{"formula": "MgCdZn3S5", "sg": "R3m, #160", "case": "biaxially strained by -2% in the (0001) plane", "xc": "r2SCAN", "lattice parameter along the a axis [Å]": 3.826, "unit-cell edge length c [Å]": 48.99, "density [g cm⁻³]": 3.955, "avg. NN distance r_NN [Å]": 2.359, "min. Zn–1NN distance [Å]": 2.322, "maximum first-shell Zn–neighbour separation r_max [Å]": 2.345}
{"formula": "Hf3TiPd2", "sg": "P4mm, #99", "case": "biaxially strained by -1.6% in the (001) plane", "xc": "r2SCAN", "lattice parameter along the a axis [Å]": 3.171, "unit-cell edge length c [Å]": 10.95, "density [g cm⁻³]": 12.00, "avg. NN distance r_NN [Å]": 2.829, "min. Hf–1NN distance [Å]": 2.866, "maximum first-shell Hf–neighbour separation r_max [Å]": 3.610}
{"formula": "TaRu2Co", "sg": "P4/mmm", "xc": "r2SCAN", "lattice parameter along the a axis [Å]": 3.793, "unit-cell edge length c [Å]": 3.788, "density [g cm⁻³]": 13.47, "avg. NN distance r_NN [Å]": 2.680}
{"formula": "Zn8S5Te3", "sg": "P3m1, #156", "xc": "r2SCAN", "lattice parameter along the a axis [Å]": 4.007, "unit-cell edge length c [Å]": 26.26, "density [g cm⁻³]": 4.850, "avg. NN distance r_NN [Å]": 2.411}
{"formula": "SrAgIn", "sg": "Imm2, #44", "case": "biaxially strained by -1.5% in the (001) plane", "xc": "r2SCAN", "lattice parameter along the a axis [Å]": 4.901, "unit cell dimension b [Å]": 7.876, "unit-cell edge length c [Å]": 8.439, "density [g cm⁻³]": 6.327, "avg. NN distance r_NN [Å]": 3.033, "min. Ag–1NN distance [Å]": 2.851, "observed": "SrAgIn (Imm2): a = 4.959, b = 7.947, c = 8.519 Å (X-ray diffraction, on the paper's own axes)"}
{"formula": "Ga4NP2As", "sg": "Cm, #8", "case": "biaxially strained by -1.2% in the (001) plane", "xc": "r2SCAN", "lattice parameter along the a axis [Å]": 12.16, "unit cell dimension b [Å]": 3.689, "unit-cell edge length c [Å]": 6.512, "density [g cm⁻³]": 4.961, "avg. NN distance r_NN [Å]": 2.165, "min. P–1NN distance [Å]": 2.296}
{"formula": "InGaS2Se", "sg": "Cm, #8", "case": "biaxially strained by +1.5% in the (001) plane", "xc": "HSE06", "lattice parameter along the a axis [Å]": 13.38, "unit cell dimension b [Å]": 3.891, "unit-cell edge length c [Å]": 5.541, "density [g cm⁻³]": 4.171, "avg. NN distance r_NN [Å]": 2.371, "min. S–1NN distance [Å]": 2.327}
{"formula": "GaAlTeS", "sg": "P3m1, #156", "case": "biaxially strained by -1.6% in the (0001) plane", "xc": "r²SCAN+D3(BJ)", "lattice parameter along the a axis [Å]": 3.774, "unit-cell edge length c [Å]": 8.235, "density [g cm⁻³]": 4.191, "avg. NN distance r_NN [Å]": 2.444, "min. S–1NN distance [Å]": 2.364, "maximum first-shell S–neighbour separation r_max [Å]": 2.364}
{"formula": "GeGa2O4", "sg": "Ama2, #40", "xc": "r2SCAN", "lattice parameter along the a axis [Å]": 8.285, "unit cell dimension b [Å]": 9.780, "unit-cell edge length c [Å]": 5.077, "density [g cm⁻³]": 4.457, "avg. NN distance r_NN [Å]": 1.835, "avg. distance from Ga to its 4 NNs [Å]": 1.845}
{"formula": "SnSi2", "sg": "I-4m2, #119", "case": "biaxially strained by +2% in the (001) plane", "xc": "r2SCAN", "lattice parameter along the a axis [Å]": 4.190, "unit-cell edge length c [Å]": 17.23, "density [g cm⁻³]": 3.841, "avg. NN distance r_NN [Å]": 2.515, "min. Si–1NN distance [Å]": 2.443, "maximum first-shell Si–neighbour separation r_max [Å]": 2.595}
{"formula": "β-ditantalum nitride", "xc": "PBEsol", "lattice parameter along the a axis [Å]": 5.263, "unit-cell edge length c [Å]": 4.913, "density [g cm⁻³]": 15.89, "avg. NN distance r_NN [Å]": 2.137, "observed": "a = 5.285, c = 4.919 Å; Ta2N (hexagonal): density 15.8 g/cm³"}
{"formula": "D019 Fe3Ga", "sg": "P6_3/mmc, #194", "xc": "PBEsol", "lattice parameter along the a axis [Å]": 5.093, "unit-cell edge length c [Å]": 4.112, "density [g cm⁻³]": 8.531, "avg. NN distance r_NN [Å]": 2.469, "min. Fe–1NN distance [Å]": 2.443, "maximum first-shell Fe–neighbour separation r_max [Å]": 2.649}
{"formula": "CsInF2Cl2", "sg": "P4/mmm, #123", "xc": "HSE06", "lattice parameter along the a axis [Å]": 4.259, "unit-cell edge length c [Å]": 8.521, "density [g cm⁻³]": 3.832, "avg. NN distance r_NN [Å]": 2.469}
{"formula": "chalcopyrite MgGeSb2", "xc": "HSE06", "lattice parameter along the a axis [Å]": 6.423, "unit-cell edge length c [Å]": 12.15, "density [g cm⁻³]": 4.511, "avg. NN distance r_NN [Å]": 2.692, "avg. distance from Ge to its 4 NNs [Å]": 2.650}
{"formula": "HfTiPtS6", "sg": "P3m1", "xc": "r²SCAN+rVV10", "lattice parameter along the a axis [Å]": 3.533, "unit-cell edge length c [Å]": 16.87, "density [g cm⁻³]": 5.588, "avg. NN distance r_NN [Å]": 2.452}
{"formula": "Ta8MnMo", "sg": "P-1", "case": "at 5 GPa", "xc": "r2SCAN", "lattice parameter along the a axis [Å]": 5.374, "unit cell dimension b [Å]": 5.380, "unit-cell edge length c [Å]": 6.309, "density [g cm⁻³]": 15.93, "avg. NN distance r_NN [Å]": 2.698, "min. Mn–1NN distance [Å]": 2.695}
{"formula": "InGa2BAs4", "sg": "R3m", "case": "-2.4% biaxial strain in the (0001) plane", "xc": "r2SCAN", "lattice parameter along the a axis [Å]": 3.845, "unit-cell edge length c [Å]": 39.50, "density [g cm⁻³]": 5.563, "avg. NN distance r_NN [Å]": 2.315, "min. In–1NN distance [Å]": 2.519, "maximum first-shell In–neighbour separation r_max [Å]": 2.602}
{"formula": "Cs2GeCl5Br", "sg": "I4mm", "case": "+1.6% uniaxial strain along [110]", "xc": "HSE06", "lattice parameter along the a axis [Å]": 7.580, "unit-cell edge length c [Å]": 10.43, "density [g cm⁻³]": 3.301, "avg. NN distance r_NN [Å]": 2.643, "min. Br–1NN distance [Å]": 2.484, "maximum first-shell Br–neighbour separation r_max [Å]": 2.484}
{"formula": "PbZrO3", "sg": "P21/m", "case": "at 4 GPa", "xc": "r2SCAN", "lattice parameter along the a axis [Å]": 5.559, "unit cell dimension b [Å]": 3.442, "unit-cell edge length c [Å]": 7.090, "density [g cm⁻³]": 8.530, "avg. NN distance r_NN [Å]": 2.123, "min. Zr–1NN distance [Å]": 2.063, "observed": "PbZrO3 (Pbam) at ambient pressure: density 8.3 g/cm³"}
{"formula": "In3GaAs4", "sg": "Pmm2, #25", "xc": "r2SCAN", "lattice parameter along the a axis [Å]": 4.236, "unit cell dimension b [Å]": 8.491, "unit-cell edge length c [Å]": 5.998, "density [g cm⁻³]": 5.495, "avg. NN distance r_NN [Å]": 2.552}
{"formula": "Sr2Rh3Zn", "sg": "R-3m", "xc": "r2SCAN", "lattice parameter along the a axis [Å]": 5.582, "unit-cell edge length c [Å]": 12.72, "density [g cm⁻³]": 7.974, "avg. NN distance r_NN [Å]": 2.809, "avg. distance from Sr to its 16 NNs [Å]": 3.233}
{"formula": "BeHg3S4", "sg": "I-42m, #121", "case": "biaxially strained by +0.5% in the (001) plane", "xc": "HSE06", "lattice parameter along the a axis [Å]": 5.679, "unit-cell edge length c [Å]": 11.12, "density [g cm⁻³]": 6.847, "avg. NN distance r_NN [Å]": 2.292, "min. Hg–1NN distance [Å]": 2.552, "maximum first-shell Hg–neighbour separation r_max [Å]": 2.582}
{"formula": "CdZn2Te3", "sg": "Cm", "xc": "PBEsol", "lattice parameter along the a axis [Å]": 7.607, "unit cell dimension b [Å]": 13.15, "unit-cell edge length c [Å]": 4.372, "density [g cm⁻³]": 5.807, "avg. NN distance r_NN [Å]": 2.654, "avg. distance from Zn to its 4 NNs [Å]": 2.634}
{"formula": "Pd3Si2", "sg": "R-3m, #166", "case": "biaxially strained by +2.4% in the (0001) plane", "xc": "r2SCAN", "lattice parameter along the a axis [Å]": 2.958, "unit-cell edge length c [Å]": 29.14, "density [g cm⁻³]": 8.471, "avg. NN distance r_NN [Å]": 2.466, "min. Pd–1NN distance [Å]": 2.436, "maximum first-shell Pd–neighbour separation r_max [Å]": 2.958}